We ran LDA+U on lithium indium gallium oxide (Li2InGaO4) in P-6m2, No. 187 and found that its computed smallest direct gap is 1.929 eV.
When a two-dimensional structure of GeIn2Te4 is calculated with PET-MAD-S 1.6 (machine-learned potential), the mean in-plane Young's modulus of the sheet is 49.80 N/m.
When Ga2PAs in R3m, No. 160 (R3m-ordered, unlike-pair fraction 12%) is calculated with GFN1-xTB (tight binding), the energy relative to the R3m order with 25% unlike pairs is -0.185 meV/atom.
We ran GGA-PBEsol on Al2AsSb in P3m1, No. 156 (-1% biaxial strain parallel to (0001)) and found that its lowest optical phonon at the zone centre (negative if imaginary) is 33.30 cm⁻¹.
When zirconium tin nitride (Zr3Sn3N8) in Imm2, No. 44 is calculated with GGA-PBE (remark: doubtful), the static dielectric constant is 39.4.
We ran r²SCAN on SiGe3 in Cm, No. 8 (remark: doubtful: it includes the strain energy of another functional's geometry) and found that its formation energy is 0.01 eV/atom.
When cubic BP (+2.25% equibiaxial strain in (001), other strain components zero) is calculated with r2SCAN+D3(BJ)-ATM, the static dielectric constant is 8.8. In the lab, unstrained BP (cubic, F-43m) shows a static permittivity of 11 (298 K).
We ran HSE06@PBE on Zr2GeSiO8 in I-4, No. 82 (-1% biaxial strain parallel to (001)) and found that its computed band gap is 6.31 eV.
When L21 SnFe2Ti ([001], [110] shear strain component = +2.25%) is calculated with GGA-PBE, the energy relative to the unstrained cell is 2.326 meV/atom and the shear stress is 2.430 GPa.
We ran PBE+U on NaCoAs3O9 in Cc and found that its net magnetic moment is 0.21 μB/atom.
We ran LDA on PrHg2 in P6/mmm (remark: not the ground state) and found that its largest spin moment on one atom is 2.290 μB.
We ran HSE06@PBE on vacancy-ordered double perovskite Cs2GeCl6 and found that its computed band gap is 3.45 eV.
We ran PW91 on R-Nb2O5 in C2/m (+1% uniaxial strain along [100]) and found that its hole mass (harmonic mean over directions) is 2.081 m_e, its energy relative to the unstrained cell is 0.739 meV/atom and its uniaxial stress, positive in tension is 1.720 GPa.
We ran r²SCAN on Ga2BSb3 in P3m1, No. 156 (at 1.5 GPa) and found that its density of states within about 0.2 eV of the Fermi level is 0.027 states/eV per atom.
When TaSbV2O10 in Pm is calculated with GGA-PBE, the density is 5.046 g/cm³, the mean distance to the nearest neighbour is 1.816 Å, the lattice constant a is 3.898 Å, the lattice constant b is 3.798 Å, the lattice constant c is 12.55 Å and the β of the conventional cell is 90.04 °.
When hexagonal GeSb4Te7 in P-3m1 is calculated with r2SCAN+rVV10, the volume is 31.8 Å³/atom.
We ran SevenNet-0 (machine-learned potential) on lutetium scandium aluminum oxide (LuScAl2O6) in R32, No. 155 (remark: without LO-TO splitting) and found that its highest zone-center phonon frequency is 747 cm-1.
We ran GGA-PBE on Al2TaNbO8 in C2/m and found that its hole mass (harmonic mean over directions) is 1.699 m_e.
We ran HSEsol on lutetium indium gallium oxide (LuInGa2O6) in P-3m1, No. 164 and found that its computed smallest direct gap is 3.783 eV.
When Sr2SbNbO6 in Pmm2, No. 25 is calculated with SevenNet-0 (machine-learned potential), the volume is 16.6 Å³/atom.
We ran HSE06@PBE on sodium bismuth sulfide (NaBiS2) in I4_1/amd, No. 141 (+3% biaxial strain parallel to (001)) and found that its computed band gap is 1.25 eV. Experimentally, NaBiS2 (alloy, Fm-3m) has a band gap of 1.4 eV (nanostructure, optical absorption).
When lithium iron oxide (LiFeO2) in R-3m, No. 166 is calculated with GGA-PBEsol, the volume is 7.9 Å³/atom.
When AsB3O6 in C2 is calculated with LDA, the hole mass (harmonic mean over directions) is 2.937 m_e.
When a sheet of HfSe2 is calculated with PW91, the mean electron effective mass is 0.33 m_e.